Computed values

According to HSE06@PBE, a sulfur substitutional on tellurium (next to 3 W) in WMoSe2Te2 in #156 (sublattice concentration 1/8) has a calculated largest gap near EF of 0.952 eV and a calculated HOMO-LUMO energy gap ΔEHL of 0.952 eV.
According to PBEsol, a neutral native oxygen interstitial in HfZrGe2O8 in #82 (supercell of 24 atoms) has a calculated largest gap near EF of 3.778 eV and a calculated HOMO-LUMO energy gap ΔEHL of 3.778 eV.
At the r²SCAN level, a carbon substitutional on nitrogen in aluminium nitride in #225 (dopant: C, 12.5%) shows a calculated largest gap near EF of 4.455 eV and a calculated HOMO-LUMO energy gap ΔEHL of 0.000 eV. Measurements on undoped AlN (wurtzite, P63mc) find a band gap of 6.2 eV (298 K).
According to HSE06@PBE, SnSi2Ge3 in #8 has a calculated largest gap near EF of 0.797 eV and a calculated HOMO-LUMO energy gap ΔEHL of 0.797 eV.
At the r2SCAN+D3(BJ)-ATM level, Tl3Al3Se5Te in #8 shows a calculated largest gap near EF of 1.177 eV and a calculated HOMO-LUMO energy gap ΔEHL of 1.177 eV.
At the PBE level, a neutral N vacancy (site 1 of 2) in GaAlN2 in Pmc21 (32-atom cell) shows a calculated largest gap near EF of 2.168 eV and a calculated HOMO-LUMO energy gap ΔEHL of 0.000 eV.
At the HSE06 level, In2AlN3 in #156 shows a calculated largest gap near EF of 1.381 eV and a calculated HOMO-LUMO energy gap ΔEHL of 1.381 eV.
According to HSE06+D3(BJ), magnesium telluride in #216 has a calculated largest gap near EF of 3.092 eV and a calculated HOMO-LUMO energy gap ΔEHL of 3.092 eV. In experiments on MgTe (F-43m), the band gap is 3.6 eV.
At the revPBE level, a neutral zinc vacancy defect (site 1 of 3) in Mg2CdZn3Te6 in #156 (supercell of 36 atoms) (remark: doubtful) shows a calculated largest gap near EF of 1.273 eV.
According to PBEsol+D3, InGa3Al2N6 in P3m1 has a calculated largest gap near EF of 1.281 eV and a calculated HOMO-LUMO energy gap ΔEHL of 1.281 eV.
At the PBE level, a neutral oxygen vacancy defect (site 1 of 7) in lanthanum dititanate in #36 (supercell of 44 atoms) shows a calculated largest gap near EF of 2.761 eV and a calculated HOMO-LUMO energy gap ΔEHL of 0.000 eV. In the lab, undoped La2Ti2O7 (P21) shows an optical gap of 4.0 eV.
At the PBE+D3(BJ) level, a magnesium substitutional on aluminum (site 2 of 2) in In2Al2PAs3 in #160 (sublattice concentration 1/8) shows a calculated largest gap near EF of 0.929 eV and a calculated HOMO-LUMO energy gap ΔEHL of 0.000 eV.
According to AM05, rubidium trifluoromethanolate in #14 has a calculated largest gap near EF of 6.645 eV and a calculated HOMO-LUMO energy gap ΔEHL of 6.645 eV.
At the HSE06@PBE level, a neutral selenium vacancy defect in antifluorite dipotassium selenide (supercell of 24 atoms) shows a calculated largest gap near EF of 2.180 eV and a calculated HOMO-LUMO energy gap ΔEHL of 0.958 eV.
According to HSE06, HfZrTi2O8 in #25 has a calculated largest gap near EF of 3.532 eV and a calculated HOMO-LUMO energy gap ΔEHL of 3.532 eV.
At the HSE06@PBE level, a neutral silicon vacancy defect in ringwoodite (dimagnesium silicate) (supercell of 28 atoms) shows a calculated largest gap near EF of 5.063 eV and a calculated HOMO-LUMO energy gap ΔEHL of 5.063 eV. In experiments on undoped Mg2SiO4 (forsterite, olivine, Pnma), the band gap is 8.8 eV (approximate).
According to PBE+D3, a neutral native lithium interstitial in ordered LiCl0.5Br0.5 in #156 (supercell of 36 atoms) has a calculated largest gap near EF of 4.993 eV and a calculated HOMO-LUMO energy gap ΔEHL of 0.000 eV.
According to PBEsol, 18R-zinc monosulfide in #160 has a calculated largest gap near EF of 2.109 eV and a calculated HOMO-LUMO energy gap ΔEHL of 2.109 eV. When ZnS (phase not stated) is measured, the band gap is 3.6 eV (300 K).
At the r²SCAN level, S substituting for Br in AuBr in P42/ncm (under +1.2% of biaxial strain in the (001) plane, 1 in 16) (remark: doubtful: the moment doesn't fit the electron count, so bands are partly filled on this k-mesh) shows a calculated largest gap near EF of 1.755 eV and a calculated HOMO-LUMO energy gap ΔEHL of 0.000 eV.
At the optB88-vdW level, a hafnium substitutional on scandium in ScInAlN3 in #164 (sublattice concentration 1/8) shows a calculated largest gap near EF of 1.587 eV and a calculated HOMO-LUMO energy gap ΔEHL of 0.000 eV.
At the B3LYP+D3(BJ) level, a neutral zinc vacancy defect in Mg2ZnO3 in #164 (supercell of 24 atoms) shows a calculated largest gap near EF of 4.599 eV, a calculated HOMO-LUMO energy gap ΔEHL of 0.000 eV, a net spin magnetic moment per cell of 2 μ_B and a maximum local spin moment of 0.254 μ_B.
According to LDA (VWN), tungsten(IV) sulfide in #194 has a calculated largest gap near EF of 0.804 eV and a calculated HOMO-LUMO energy gap ΔEHL of 0.804 eV. Experimentally, it has a band gap of 1.35 eV (layer-type).
At the LDA level, a neutral sodium vacancy defect in NaSi2N3 in #8 (supercell of 36 atoms) shows a calculated largest gap near EF of 4.332 eV and a calculated HOMO-LUMO energy gap ΔEHL of 0.000 eV.
According to PBEsol, a neutral Pb interstitial in BaPbZr2O6 in Amm2 (30-atom cell) has a calculated largest gap near EF of 1.056 eV and a calculated HOMO-LUMO energy gap ΔEHL of 0.185 eV.